DFT results

[PBEsol+DMFT] TiCoCu (#107), P = 2.5 GPa: computed band gap = 0.00 eV
[DFT (r2SCAN)] Ga4AlBN4Sb2 (#8): mean distance from the N site to its first shell of neighbours = 1.908 Å
[DFT (LDA)] FeSi (Pm-3m), +1.5% biaxial strain in the (111) plane, other dimensions held: energy relative to the unstrained cell = 7.405 meV/atom, mean in-plane stress, positive in tension = 8.533 GPa
[DFT-PBEsol] Sn4Pb (P-3m1), on the lattice of In4Pb: computed band gap = 0.00 eV
[DFT (r2SCAN)] W2RuCo2Si4 (#156): elastic constant C33 = 377.4 GPa, elastic constant C44 = 84.30 GPa, Poisson's ratio (Hill average) = 0.310, longitudinal speed of sound in a polycrystal = 6.176 km/s, transverse speed of sound in a polycrystal = 3.240 km/s, elastic Debye temperature = 443.5 K
[DFT (r2SCAN)] Sr2InBi5 (#65), [100], [010] shear strain component = +4.5%: mean distance to the nearest neighbour = 3.448 Å, shortest distance from Sr to its first shell of neighbours = 3.456 Å, longest distance from Sr to its first shell of neighbours = 3.685 Å
[SevenNet-0 (machine-learned potential)] NiGe4 (P3121), +1% biaxial strain in the (0001) plane: energy relative to the unstrained cell = 0.791 meV/atom, mean in-plane stress, positive in tension = 0.726 GPa
[PBEsol+DMFT] NiCo2Al3 (I4/mmm): computed band gap = 0.00 eV
[PBEsol+DMFT] CsPdO6I (P312): computed band gap = 2.54 eV
[vdW-DF2] Fe2CoPt3 (Cmmm), at 10 GPa: net moment = 1.39 μB per atom
[PBEsol+D3] CSe2 (#136), [110], [001] shear strain component = +1.5%: energy relative to the unstrained cell = 0.138 meV/atom, shear stress = 0.083 GPa
[HSE06@PBE] SrCd2As2 (#164), +0.8% uniaxial strain parallel to [0001]: computed band gap = 0.77 eV
[DFT-PBEsol] La2CoAg (P4/mmm): density of states within about 0.2 eV of the Fermi level = 1.020 states/eV per atom, energy relative to the P21/m structure = 61.21 meV/atom
[PET-MAD-S 1.6 (machine-learned potential)] Pd5Ag2As (#139) (remark: doubtful: it relaxed to a cell whose proportions differ from the given one's by over 8%): lowest optical phonon at the zone centre (negative if imaginary) = 32.69 cm⁻¹
[DFT (LDA)] MgHg3Se2Te2 (#35): volume = 30.0 Å³ per atom
[sX-LDA] Li2UO4 (#139): computed band gap = 3.80 eV
[DFT (r2SCAN)] Cs2CuAuCl2Br4 (I4/mmm), -3% uniaxial strain along [100]: computed smallest direct gap = 0.509 eV
[hybrid DFT (HSE06)] Hf2Co2Cu (P4/mbm) (remark: doubtful: it relaxed to a cell whose proportions differ from the given one's by over 8%): density of states within about 0.2 eV of the Fermi level = 0.509 states/eV per atom
[DFT (r2SCAN)] Ga6AlN2As5 (#8), -3.6% [010] uniaxial strain, lateral dimensions fixed: computed band gap = 0.31 eV
[hybrid DFT (HSE06)] ferroelectric orthorhombic HfO2, -2.25% uniaxial strain parallel to [001]: computed smallest direct gap = 6.384 eV, hole mass (harmonic mean over directions) = 1.865 m_e, energy relative to the unstrained cell = 6.354 meV/atom, uniaxial stress, positive in tension = -7.993 GPa [observed: unstrained HfO2 (monoclinic, P21/c): smallest direct gap 5.61 eV (powder, 300 K, diffuse reflectance)]
[r2SCAN+D3(BJ)-ATM] ScAuIn5 (P4/mmm), -1% uniaxial strain along [001]: volume = 23.0 Å³ per atom
[GFN1-xTB (tight binding)] α-Si3N4 (P31c), +3.6% shear strain between [0001] and [11-20]: energy relative to the unstrained cell = 3.798 meV/atom, shear stress = 2.960 GPa
[DFT-PBEsol] NiCuPt (Imma), at 4.5 GPa: volume = 11.9 Å³ per atom
[EV93] CsK2Ag3C6 (#12) (remark: doubtful): mean electron mass = 0.58 electron masses
[r2SCAN-L] Cr5Ga2C3 (R-3m), at 12 GPa: density of states within about 0.2 eV of the Fermi level = 0.924 states/eV per atom
[PBEsol+DMFT] Zn5MnPt6 (Immm) (remark: not the ground state): largest lasting moment of a d shell in the paramagnet = 3.916 μB, largest instantaneous moment of a d shell = 4.015 μB
[PET-OMat-S (machine-learned potential)] VMoCu14 (Imm2): lowest optical phonon at the zone centre (negative if imaginary) = 84.58 cm⁻¹
[DFT (r2SCAN)] Ca3Ag3SbP2 (#174): volume = 21.6 Å³ per atom
[DFT (r2SCAN)] Lu4CuIn3 (#123), +2.4% equibiaxial strain in (001): lattice constant a = 3.491 Å, lattice constant c = 15.55 Å, density = 9.709 g/cm³, mean distance to the nearest neighbour = 3.112 Å, shortest distance from Cu to its first shell of neighbours = 2.948 Å, longest distance from Cu to its first shell of neighbours = 2.948 Å
[DFT-PBEsol] InSO3H (P-1): onset of strong absorption (10 per μm) = 3.498 eV, reflectance at 589 nm = 14.51 %, refractive index at 589 nm = 2.229, extinction coefficient at 589 nm = 0.046, refractive index at 193 nm = 2.037, extinction coefficient at 193 nm = 0.957
[DFT (r2SCAN)] MgSc3Pt2 (#123): bulk modulus = 92 GPa
[RPA@r2SCAN] SrIn (Pm-3m): energy of formation = -0.44 eV per atom